Q: What does isotropic Eliashberg theory in r2SCAN give for GaNTi$_{2}$ MAX phase?
A: The superconducting temperature by isotropic Eliashberg theory in r2SCAN is 0.0 K.

Q: What does r2SCAN+rVV10 give for S$_{4}$SnZn$_{2}$ (space group I$\bar{4}$2m)?
A: The volume is 22.0 Å³ per atom.

Q: What does diffusion Monte Carlo on cohesion (with LDA's fixed nodes, against r2SCAN+rVV10) give for BaFSe (space group C2/m)?
A: The correction by diffusion Monte Carlo to the cohesive energy is -0.15 eV per atom.

Task: estimate the r²SCAN result for GeTa (space group Pnma).
Answer: magnetic moment 0.00 μB per atom

Q: What does r2SCAN+rVV10 give for Pb$_{2}$Pt$_{3}$Se$_{2}$ (space group Cmcm)?
A: The formation energy is -0.40 eV per atom.

Task: estimate the r²SCAN result for CuGeP$_{3}$Si (space group Cm).
Answer: density 3.85 g/cm³, energy above competing phases 7 meV/atom, cohesive energy 3.97 eV/atom and states at Fermi level 0.04 per eV per atom

Q: What does r2SCAN+D4 give for Br$_{2}$S$_{2}$ (space group Aea2)?
A: The formation energy is -0.05 eV per atom.

Task: estimate the GGA-PBEsol result for NbCoB2 (space group Pnma).
Answer: bulk modulus 301 GPa

Q: What does r²SCAN give for Ba3MgTaNbO9 (space group P3m1)?
A: The density is 6.89 g/cm³, the energy above competing phases is 0 meV/atom and the cohesive energy is 6.45 eV/atom.

Task: estimate the r²SCAN result for Al$_{3}$Nd$_{2}$Si (space group P6/mmm).
Answer: volume 22.9 Å³ per atom

When Al4Ba6O15Y2 (phase not stated) is measured, the density is 5.29 g/cm³ (theoretical full density).
Q: What does r²SCAN give for Al$_{4}$Ba$_{6}$O$_{15}$Y$_{2}$ (space group P2/c)?
A: The density is 5.27 g/cm³, the energy above competing phases is -16 meV/atom and the cohesive energy is 6.19 eV/atom.

Q: What does r²SCAN give for half-Heusler PbPdZr (space group F$\bar{4}$3m)?
A: The shear modulus is 53 GPa and the Young's modulus is 138 GPa.

Q: What does r2SCAN+U give for CoO$_{7}$Ra$_{2}$Si$_{2}$ (space group C2/c)?
A: The formation energy is -2.95 eV per atom.

Q: What does r²SCAN give for CoMn$_{8}$ (space group I4/mmm)?
A: The magnetic moment is 0.00 μB per atom.

Task: estimate the r²SCAN result for Mn$_{3}$OsV$_{4}$ (space group Pmmm).
Answer: formation energy -0.27 eV per atom

Q: What does r2SCAN+rVV10 give for Sb$_{2}$Se$_{6}$SnTl$_{2}$ (space group P$\bar{3}$)?
A: The formation energy is -0.39 eV per atom.

Measurements on Sr3Cu2Sc2O5S2 (I4/mmm) find an optical gap of 3.1 eV (polycrystal, direct, bulk sample).
Task: estimate the r2SCANh result for Sr3Cu2Sc2O5S2 (space group I4/mmm).
Answer: computed band gap 3.02 eV

Q: What does HSE give for Sr3Sc4O9 (space group R3)?
A: The computed least direct gap is 5.11 eV.

As measured, PS4Y (I41/acd) has a volume of 22.47 Å³/atom (diffraction).
Task: estimate the HSE result for PS$_{4}$Y (space group I4$_{1}$/acd).
Answer: volume 23.0 Å³ per atom

Experimentally, TlGaTe2 (I4/mcm) has a volume of 30.48 Å³/atom (diffraction).
Task: estimate the r²SCAN result for TlGaTe2 (space group I4/mcm).
Answer: volume 31.8 Å³ per atom

Task: estimate the diffusion Monte Carlo on cohesion (with LDA's fixed nodes, against r2SCAN) result for BrCa$_{2}$H$_{3}$ (space group P$\bar{3}$m1).
Answer: correction by diffusion Monte Carlo to the cohesive energy -0.06 eV per atom

Q: What does r2SCAN+rVV10 give for CuGa2AsS2 (space group I-4m2, No. 119)?
A: The volume is 19.7 Å³ per atom.

Q: What does r²SCAN give for Y2NiOs3 (space group P63/mmc)?
A: The density is 12.91 g/cm³, the energy above competing phases is 21 meV/atom, the cohesive energy is 6.55 eV/atom and the states at Fermi level is 0.49 per eV per atom.

Q: What does GGA-PBEsol give for V2GaC (space group P63/mmc)?
A: The shear modulus is 135 GPa and the Young's modulus is 327 GPa.